Simulation summary

1. TiNiSi-type CoMnSi(100), 8.6 Å thin film: GGA-PBE electronic DOS in a window of about ±0.2 eV centered on the Fermi energy 0.579 states/eV per atom, spin polarisation near the Fermi level -2.02 %, max. atomic spin moment m_s 3.361 μ_B
2. Zr₃N₂(0001) (space group R-3c, rhombohedral), 5.2 Å thin film: GGA-PBE electronic DOS in a window of about ±0.2 eV centered on the Fermi energy 1.074 states/eV per atom
3. Nb₂Ta₂BC (space group P-3m1, trigonal): rev-vdW-DF2 electronic DOS in a window of about ±0.2 eV centered on the Fermi energy 0.621 states/eV per atom
4. PbAu₂Ca₂(100) (space group P4/mbm, tetragonal), 11.9 Å thin film: DFT-LDA (remark: doubtful) electronic DOS in a window of about ±0.2 eV centered on the Fermi energy 0.499 states/eV per atom
5. face-centered cubic Pd(111), 15.7 Å thin film: GGA-PBEsol electronic DOS in a window of about ±0.2 eV centered on the Fermi energy 2.161 states/eV per atom
6. Cu₂LaGe₂ (space group I4/mmm, tetragonal): r2SCAN+rVV10 electronic DOS in a window of about ±0.2 eV centered on the Fermi energy 0.275 states/eV per atom
7. CuSnO₂ (space group P4mm, tetragonal), sheet, 4 ML: PBE+U (remark: doubtful) electronic DOS in a window of about ±0.2 eV centered on the Fermi energy 0.349 states/eV per atom
8. AgAu₄(001) (space group C2/m, monoclinic), 6.1 Å thin film: GGA-PBE electronic DOS in a window of about ±0.2 eV centered on the Fermi energy 0.322 states/eV per atom
9. PdTiSi₂(100) (space group Pmn2₁, orthorhombic), 3.9 Å thin film: optB88-vdW electronic DOS in a window of about ±0.2 eV centered on the Fermi energy 0.826 states/eV per atom
10. Pd₄S(100) (space group P-42₁c, tetragonal), 7.7 Å thin film: r2SCAN meta-GGA electronic DOS in a window of about ±0.2 eV centered on the Fermi energy 0.631 states/eV per atom
11. rhombohedral Sb: PW91 (remark: doubtful) electronic DOS in a window of about ±0.2 eV centered on the Fermi energy 0.083 states/eV per atom
12. gupeiite (Fe₃Si): GGA-PBEsol electronic DOS in a window of about ±0.2 eV centered on the Fermi energy 0.828 states/eV per atom, average Fermi velocity 2.273 10⁵ m/s, spin polarisation near the Fermi level 3.57 %, max. atomic spin moment m_s 2.464 μ_B; vs experimental value: ordered moment = 1.35 μB (DO3 ordered, for Fe, polarized neutron diffraction)